First-principles data

tetragonal AgInS₂ by B3LYP -> volume per atom 26.1 Å³/atom [expt.: volume 24.16 Å³/atom (diffraction)]